DFT results

We ran PBE on LiNiSn4 (space group I4/mcm, no. 140) and found that its V/N is 21.3 Å³ per atom. When Sn2CO6 (space group C222) is calculated with MACE-MPA-0+D3(BJ) (machine-learned potential) (remark: doubtful: it relaxed to a cell whose proportions differ from the given one's by over 8%), the V/N is 16.5 Å³ per atom. We ran rigid-ion Morse (force field) on MgO (space group P4_2/mnm, no. 136) and found that its V/N is 12.6 Å³ per atom. In experiments on MgO (Fm-3m), the volume is 9.44 Å³/atom (diffraction). We ran r2SCAN on In2AlAs2Sb (space group P3m1, no. 156) (-1.6% isotropic strain within the (0001) plane) and found that its calculated band gap is 0.00 eV. When B4N3As (space group Pmm2, no. 25) is calculated with PBE+D3(BJ), the calculated band gap is 0.00 eV. We ran PBE+D3(BJ) on GeSc2Se2Te2 (space group R3m) (at 1 GPa) and found that its unit-cell parameter a is 3.717 Å, its length of lattice vector c is 45.19 Å, its mass per unit volume is 5.304 g/cc, its average nearest-neighbor distance is 2.674 Å, its minimum first-shell distance around Ge is 2.592 Å and its longest Ge bond length in the first coordination shell is 2.831 Å. We ran PBEsol on an ultrathin sheet of Pb3Ge5S3Se5 (remark: doubtful) and found that its electron affinity χ is 4.32 eV. When an ultrathin sheet of InSe is calculated with LDA, the orientationally averaged effective hole mass (harmonic average) is 3.605 m_e. We ran PBEsol on LaSn3 (space group Pm-3m, no. 221) (in the LaPb3 lattice) (remark: doubtful) and found that its DOS within ~0.2 eV of EF is 0.612 states/eV per atom and its average Fermi velocity is 5.560 10⁵ m/s. We ran PET-OMat-S (machine-learned potential) on CoNiSi2As2 (space group R3m) (remark: doubtful: it relaxed to a cell whose proportions differ from the given one's by over 8%) and found that its bulk modulus K is 134 GPa. When ScGaAl2O6 (space group R3, no. 146) is calculated with MACE-MPA-0 (machine-learned potential), the bulk modulus K is 198 GPa. We ran r2SCAN on PtNi4CuAl6 (space group Pm, no. 6) (under uniaxial strain of +1.5% in the [010] direction) and found that its DOS within ~0.4 eV of EF is 0.313 states/eV per atom. We ran optB88-vdW on InGa3AlP5 (space group R3m, no. 160) and found that its calculated band gap is 1.05 eV. When TlCl (space group Cmcm, no. 63) (-0.5% isotropic strain within the (100) plane) is calculated with GLLB-SC, the average electron effective mass is 0.34 m_e. In the lab, unstrained TlCl (phase not stated) shows an electron mass of 0.551 m_e (polaron mass, at 5 K or lower, cyclotron resonance). We ran AM05 on L10 FeNi (space group P4/mmm) (+2% biaxial strain in the (001) plane, other dimensions held) and found that its calculated band gap is 0.00 eV. We ran vdW-DF2 on WMoO6 (space group Amm2) (at 1.5 GPa) and found that its average electron effective mass is 0.45 m_e. We ran GFN1-xTB (tight binding) on CoNb3S6 (space group P6322) (-3% biaxial strain in the (0001) plane) and found that its V/N is 14.8 Å³ per atom. When MoFeNi2P2 (space group Amm2, no. 38) (+2% (001) biaxial strain, out-of-plane dimension fixed) is calculated with PBEsol, the DOS within ~0.4 eV of EF is 0.676 states/eV per atom, the spin polarization near the Fermi level is -31.71 %, the maximum site-projected spin moment is 2.002 μB, the strain energy per atom is 13.01 meV per atom and the mean in-plane normal stress in the tension-positive convention is 8.957 GPa. We ran GLLB-SC on CdHgS2 (space group Cm) (+1% uniaxial strain along [100]) and found that its average electron effective mass is 0.09 m_e. When In4Al2P3Sb3 (space group P3m1, no. 156) (in the In4Al2As3Sb3 lattice) is calculated with PBE+D3, the calculated band gap is 0.00 eV. When ordered Sn0.125Ge0.625Si0.25 (space group R3m, no. 160) (+1.5% isotropic strain within the (0001) plane) is calculated with PET-OMAD-S (machine-learned potential), the strain energy per atom is 4.362 meV per atom and the mean in-plane normal stress in the tension-positive convention is 1.951 GPa. We ran Tersoff (force field) on ordered Ge0.0625Si0.9375 (space group Amm2, no. 38) (-0.8% isotropic strain within the (010) plane) and found that its V/N is 20.0 Å³ per atom. We ran PBE on ordered AlP0.5As0.5 (space group Pm, no. 6) (+1.6% [010] uniaxial strain, lateral dimensions fixed) and found that its average nearest-neighbor distance is 2.422 Å, its minimum first-shell distance around As is 2.453 Å and its longest As bond length in the first coordination shell is 2.487 Å. When ordered Ge0.75Si0.25O2 (space group P2/m, no. 10) (+2.4% (010) biaxial strain, out-of-plane dimension fixed) is calculated with PBE+D3(BJ), the average electron effective mass is 0.26 m_e. When CdZnSnO4 (space group Imma, no. 74) is calculated with PBE, the calculated band gap is 0.27 eV. When TiHf2NbO8 (space group P2) (+1.5% uniaxial strain along [010], other dimensions held) is calculated with PBEsol, the magnetic moment is 0.06 μ_B/atom. When LiCu6Cd (space group P4/mmm) is calculated with LAK, the DOS within ~0.2 eV of EF is 0.295 states/eV per atom. We ran LDA on Si3CGe2 (space group P3m1) (at 8 GPa) and found that its DOS within ~0.2 eV of EF is 0.183 states/eV per atom. We ran PBEsol on HfTaCN (space group R3m, no. 160) and found that its calculated band gap is 0.00 eV. When InGaAlN3 (space group P3m1, no. 156) is calculated with PBEsol, the V/N is 12.4 Å³ per atom. We ran PET-OMAD-S (machine-learned potential) on wurtzite SiGe (space group P63mc) (+2.4% biaxial strain in the (11-20) plane, other dimensions held) and found that its lowest optical-branch frequency at the BZ center (negative for an imaginary mode) is 75.76 cm⁻¹. We ran HSE06@PBE on Ga2AlAs3 (space group Imm2) (+1.6% uniaxial strain along [010]) and found that its calculated band gap is 1.25 eV.